Computed values

crystal	space group	system	theory	remark	result	measured
half-Heusler NiDySb	-	-	DFT (PBE)	-	ΔHf -0.9 eV atom⁻¹	-
YBCO (Ba2YCu3O7)	-	-	DFT (PBEsol)	-	bulk modulus K 132 GPa	bulk modulus = 114.8 GPa (single crystal, high-pressure X-ray diffraction)
Pd2Ga	Pnma	-	PET-OMATPES (a learned potential that was trained on r2SCAN), at its own relaxed structure and not DFT's	-	ΔHf -0.7 eV atom⁻¹	formation enthalpy = -193.2 kJ/mol (powder, direct synthesis calorimetry)
CsCl-type TlBr	-	-	revPBE	-	bulk modulus K 14 GPa	bulk modulus = 22.5 GPa
MnP-type PtSi	-	-	vdW-DF-cx	-	ΔHf -0.7 eV atom⁻¹	formation enthalpy = -120 kJ/mol (298.15 K)
La₂O₆S	C2/c, #15	-	RPBE	-	cell parameter a 14.644 Å; unit-cell edge length b 4.376 Å; length of lattice vector c 8.571 Å; unit-cell angle β 107.20 degrees	a = 14.349, b = 4.285, c = 8.386 Å (powder, neutron and X-ray diffraction, on the paper's own axes)
Zr₂Nd₂O₇	Fd3̄m, #227	-	DFT (PBE)	the highest polar mode's	zone-center transverse-optic mode frequency ωTO 474 1/cm	-
YbAs	Fm-3m	-	RPBE	-	ΔHf -1.0 eV atom⁻¹	formation enthalpy = -61.8 kcal/mol (NaCl structure)
cochromite (Cr₂CoO₄)	-	-	r2SCAN0	-	volume 10 Å3/atom	volume = 10.34 Å³/atom (diffraction)
skutterudite CoSb₃	-	-	r2SCAN+rVV10	-	volume 23 Å3/atom	volume = 23.05 Å³/atom (diffraction)
ReCl₃	R3̄m, #166	-	r2SCAN+D3	-	cell parameter a 10.230 Å; length of lattice vector c 20.442 Å	a = 10.27, c = 20.37 Å
AgPd(IO3)3	P-1	-	DFT (PBE)	it relaxed far from the starting structure	volume 18 Å3/atom	volume = 15.61 Å³/atom (173 K, diffraction)
ferroelectric TaLiO₃	R3c, #161	-	DFT (r2SCAN)	-	ΔHf -3.0 eV atom⁻¹	formation enthalpy = -1416 kJ/mol (rhombohedral, powder, 298 K, oxide melt solution calorimetry with thermochemical cycle)
orthorhombic GeSe	-	-	r2SCAN0	of the electrons alone, at long wavelengths	RI 3.11; birefringence Δn 0.336	refractive index = 4.25 (at 589 nm)
tetragonal TlSe	I4/mcm	-	BEEF-vdW	-	ΔHf -0.3 eV atom⁻¹	formation enthalpy = -14.57 kcal/mol (298 K)
SnMn₃	P6₃/mmc, #194	-	r2SCAN+D4	in the listed cell's axes, as a mean over any domains of the calculated Cmcm structure	stiffness matrix element C11 128 GPa; stiffness matrix element C12 41.5 GPa; stiffness matrix element C13 42.0 GPa; stiffness matrix element C33 151 GPa; stiffness matrix element C44 38.7 GPa; stiffness matrix element C66 43.4 GPa	C13 = 18.1 GPa (hexagonal kagome, antiferromagnetic, single crystal, 300 K, resonant ultrasound spectroscopy), C33 = 165.3 GPa (hexagonal kagome, antiferromagnetic, single crystal, 300 K, resonant ultrasound spectroscopy), C44 = 52 GPa (hexagonal kagome, antiferromagnetic, single crystal, 300 K, resonant ultrasound spectroscopy), C66 = 50.8 GPa (hexagonal kagome, antiferromagnetic, single crystal, 300 K, resonant ultrasound spectroscopy)
Ga₂Na₂GeS₆	Fdd2, #43	r²SCAN-relaxed geometry	CAM-B3LYP	-	calculated direct band gap 6.58 eV	band gap = 3.1 eV
corundum-type Ta₂Mg₄O₉	-	-	DFT (PBEsol)	-	cell parameter a 5.164 Å; length of lattice vector c 14.022 Å	a = 5.165, c = 14.046 Å (diffraction)
zircon-type CrYO₄	-	-	optB86b-vdW	-	ΔHf -2.8 eV atom⁻¹	-
delafossite CrCuO₂	-	-	PBE+U	-	spin moment of chromium 2.51 μB	ordered moment = 2.8 μB (for Cr, give or take 0.2, the largest moment of an elliptical helix, at 5 K, by neutron diffraction, on a single crystal)
pyrochlore Ti₂Y₂O₇	-	-	revPBE	-	volume 12 Å3/atom	volume = 11.70 Å³/atom (293 K, diffraction)
Ta₃N₅	Cmcm, #63	-	PET-MAD, harmonic, on a structure that the potential relaxed and DFT didn't	without LO-TO splitting	highest optical phonon frequency at Γ 859 1/cm	Ta3N5 (orthorhombic Ta3N5, Cmcm): highest zone-centre phonon = 910 cm⁻¹ (film, 300 K, Raman spectroscopy)
h-MnYO₃	P6₃cm, #185	-	HSE06+D3	-	cell parameter a 6.073 Å; length of lattice vector c 11.350 Å	a = 6.13, c = 11.505 Å (hexagonal, 298 K)
GaTlTe₂	I4/mcm, #140	-	DFT (PBE)	-	cell parameter a 8.647 Å; length of lattice vector c 6.929 Å	a = 8.429 Å
CuBaB₂O₅	C2, #5	-	BLYP	-	spin moment of copper 0.59 μB	-
B27-TiB	-	-	B3LYP	-	volume 11 Å3/atom	volume = 10.67 Å³/atom (diffraction)
rock-salt RbH	Fm3̄m, #225	-	vdW-DF-cx	-	cell parameter a 5.973 Å	a = 6.04 Å (NaCl type (B1))
TaTl₃S₄	I4̄3m, #217	after r2SCAN+rVV10 structural relaxation	r2SCAN0	-	calculated direct band gap 4.14 eV	optical gap = 2.6 eV (optical transmittance edge)
trigonal Mg₃Sb₂	-	-	revPBE	-	volume 27 Å3/atom	volume = 26.18 Å³/atom (diffraction)
Ga₂SrS₄	Fddd, #70	-	r2SCAN+D3	-	high-frequency dielectric constant 4.90	-
zinc-blende CdTe	F4̄3m, #216	after r2SCAN+rVV10 structural relaxation	HISS	-	calculated direct band gap 1.90 eV	band gap = 1.45 eV (bulk)
Bi₄Si₃O₁₂	I4̄3d, #220	-	optB86b-vdW	-	cell parameter a 10.312 Å	a = 10.3 Å (diffraction)